[HSE06] orthorhombic barium manganese fluoride (space group Cmc21) (remark: not the ground state): max. atomic spin moment ms = 4.428 μ_B [expt.: ordered moment 4.8 μB (for Mn, neutron diffraction)]
[HSE06] Fe3Ge (space group Fm-3m): max. atomic spin moment ms = 2.933 μ_B [expt.: Fe3Ge (Pm-3m): ordered moment 2.2 μB (for Fe, magnetization and Mossbauer spectroscopy)]
[r²SCAN] PdNiF6 (space group R-3), (11-20) surface, 9.8 Å film: max. atomic spin moment ms = 1.699 μ_B
[HSE06] monoclinic yttrium pyrosilicate (space group P21/m), Ta_Y defect, site fraction 1/8 (remark: doubtful: two programs disagree under PBEsol): max. atomic spin moment ms = 1.071 μ_B
[mBEEF] huntite-type Al3B4O12Tb: max. atomic spin moment ms = 5.818 μ_B
[LDA] tolbachite (cupric chloride): max. atomic spin moment ms = 0.457 μ_B [expt.: ordered moment 0.5 μB (monoclinic layered, for Cu, 2 K, neutron powder diffraction)]
[HLE17] tetragonal CsGdTe4 (space group P4/nbm): max. atomic spin moment ms = 6.502 μ_B
[TASK] triclinic Al10Ga14N25Pb (space group P1): max. atomic spin moment ms = 0.188 μ_B
[r²SCAN] trigonal Ba3In2O9W (space group P-3m1), In_Ba× defect (site 2 of 2), periodic cell with 45 atoms (remark: doubtful): max. atomic spin moment ms = 0.199 μ_B
[PBEsol] tetragonal GaIr4Sc5 (space group P4/mmm), Sc_Ir× defect (site 1 of 2), periodic cell with 40 atoms: max. atomic spin moment ms = 0.118 μ_B
[LDA] tetragonal GeO4V (space group I41md): max. atomic spin moment ms = 0.770 μ_B
[HISS] tetragonal CoO6Sr2Tc(100) surface (space group I4/m), thickness t = 5.5 Å (remark: not the ground state): max. atomic spin moment ms = 2.523 μ_B